Computed values

At the r2SCAN level, a neutral tungsten antisite on the chromium site (W(Cr)) in Ta4WCr in P4/mmm, #123 (24-atom cell) shows a DOS near EF (about ±0.4 eV) of 0.975 states/eV per atom.

According to r2SCAN+D3(BJ)-ATM, carbon substituting for nitrogen (C(N)) (next to 6 Y) in YScN2 in P-3m1, #164 (1 in 24) (remark: doubtful: the moment doesn't fit the electron count, so bands are partly filled on this k-mesh) has a theoretical occupied-unoccupied gap of 0.000 eV.

At the r2SCAN+rVV10 level, a (110) slab of MgScHfFe in P4mm, #99 (4.3 Å film) shows a workfunction of 3.7 eV.

At the MACE-MPA-0 (machine-learned potential) level, Rb2NiBr4Cl2 in I4/mmm shows a frequency of the lowest Γ-point optical mode (negative values denote imaginary frequencies) of 35.72 1/cm.

At the r2SCAN level, cobalt substituting for aluminum (Co(Al)) in MoAl12 in Im-3, #204 (4.17% Co) shows a DOS near EF (about ±0.4 eV) of 0.452 states/eV per atom.

At the r2SCAN level, the neutral oxygen vacancy (Vac(O)) (site 4 of 8) in TiV3O8 in Pm, #6 (24-atom cell) shows an avg. 1NN radial relaxation around the defect (+ outward, − inward) of 0.161 angstrom and a largest displacement of a host atom of 0.389 angstrom.

According to N12, a (100) slab of BaMgAg in I4/mmm, #139 (4.7 Å film) has a surface energy σ of 0.6 J/m2.

According to r2SCAN+D3(BJ)-ATM, a neutral Zr vacancy (4-fold site) in Zr4SiC2 in P21/m (28-atom cell, from the pure elements) has a ΔEf of 6.2 eV.

According to BEEF-vdW, chlorine substituting for oxygen (Cl(O)) (site 2 of 3) in BaCaHf2O6 in Imm2, #44 (1 in 18) (remark: doubtful: it includes the strain energy of another functional's geometry) has an energy of substitution of 5.0 eV.

At the PBEsol level, a neutral selenium antisite on the gold site (Se(Au)) in Au3TaSe4 in P-43m, #215 (32-atom cell) shows a theoretical occupied-unoccupied gap of 0.000 eV.

At the r2SCAN level, a (100) slab of Hf2In5 in P4/mbm, #127 (10.2 Å film) shows a surface energy σ of 1.2 J/m2.

At the PET-MAD-S 1.6 (machine-learned potential) level, TiNbSi in P-62m, #189 shows a cell volume per atom of 16 Å3/atom.

At the r2SCAN level, double perovskite Ba2MoNiO6 (remark: not the ground state) shows a lattice parameter a of 8.050 angstrom. In experiments on Ba2MoNiO6 (Fm-3m), a = 8.049 Å (diffraction).

According to r2SCAN, the neutral calcium vacancy (V(Ca)) in CaPtN in P42/mmc, #131 (24-atom cell, from the pure elements) has a ΔEf of 3.9 eV.

According to HISS, selenium substituting for carbon (Se(C)) (site 2 of 2) in Hf8C3N2 in C2/m, #12 (1 in 6) has a DOS near EF (about ±0.4 eV) of 0.357 states/eV per atom.

At the HSE06 level, Cu4CrFeSn2S8 in I-4m2, #119 shows a maximum local spin moment of 3.574 μB.

According to PBEsol, RbTaP2O8 in C2/m has a theoretical largest energy gap near the Fermi level of 3.463 eV and a theoretical occupied-unoccupied gap of 3.463 eV.

According to PBEsol, a neutral zinc antisite on the lanthanum site (Zn(La)) (12-fold site) in La3ScZn4 in P4/mmm, #123 (32-atom cell, from the pure elements) (remark: doubtful) has a ΔEf of 0.2 eV.

According to PBEsol+DMFT, Fe5Ir4 in I4/mmm has a maximum long-time d-shell magnetic moment in the paramagnetic phase of 1.704 μB, a largest unscreened (instantaneous) d-shell local moment of 2.388 μB and a m*/m_band of 3.344.

At the r2SCAN level, the (100) surface of BaAg3In in I4mm (10.0 Å film) shows a surface energy σ of 0.7 J/m2.

At the r2SCAN level, Nb2RhAl3 in P63/mmc, #194 (remark: doubtful: the average over energy may be far from the value at the Fermi level itself, and can even change the other way) shows a DOS near EF (about ±0.4 eV) of 0.555 states/eV per atom.

According to LDA, a (010)-oriented film of VMo2 (about 11 Å thick ({110} on the underlying cubic axes), with Nb for the outermost V) has a DOS near EF (about ±0.2 eV) of 0.825 states/eV per atom.

According to WC, a neutral Ni-on-Ru antisite (next to 9 Al, 1 Ni and 4 Ru) in Ru2NiAgAl6 in Amm2 (30-atom cell, from the pure elements) (remark: doubtful: it includes the strain energy of another functional's geometry) has a ΔEf of 1.0 eV.

At the r2SCAN level, a (010) slab of BaIn in Cmcm, #63 (18.7 Å film) shows a surface energy σ of 0.4 J/m2.

According to SCAN+rVV10, a (111) slab of Cu3Au-type MgPt3 (4.5 Å film) (remark: doubtful) has a DOS near EF (about ±0.2 eV) of 0.920 states/eV per atom.

According to HSE06, chromium substituting for silicon (Cr(Si)) in thortveitite-type Y2Si2O7 (10% Cr) has a theoretical largest energy gap near the Fermi level of 4.149 eV, a theoretical occupied-unoccupied gap of 4.149 eV, a total spin magnetic moment of the cell of 2 μB and a maximum local spin moment of 1.617 μB.

At the HSE06+D3 level, a two-dimensional structure of ScI3 in R-3, #148 (2 layers) shows an electron affinity χ of 3.6 eV.

At the EAM (force field) level, Fe4Pd4Ni in I4/mmm, #139 shows a C44 of 81.71 GPa, a ν (Hill average) of 0.365, a longitudinal wave speed cL in a polycrystal of 4.867 km s⁻¹, a transverse sound velocity vt of the polycrystalline aggregate of 2.244 km s⁻¹ and a θD^el of 319.3 K.

According to PBEsol, a neutral titanium antisite on the lanthanum site (Ti(La)) in LaYTiO5 in P1, #1 (32-atom cell, from the pure elements) has a ΔEf of 1.4 eV.

At the HSE06 level, a neutral tantalum antisite on the silicon site (Ta(Si)) (site 7 of 7) in TaSi7C8 in Cm, #8 (32-atom cell, from the pure elements) (remark: doubtful: it includes the strain energy of another functional's geometry) shows a ΔEf of 2.9 eV.

According to AM05, lanthanum substituting for hafnium (La(Hf)) (site 1 of 2) in Hf2GeSiO8 in C2, #5 (1 in 4) has a total spin magnetic moment of the cell of 0.989 μB and a maximum local spin moment of 0.184 μB.

At the PBEsol level, a neutral niobium antisite on the tellurium site (Nb(Te)) (site 2 of 3) in Nb4GaTe6Se2 in Imm2, #44 (26-atom cell, from the pure elements) shows a ΔEf of 3.3 eV.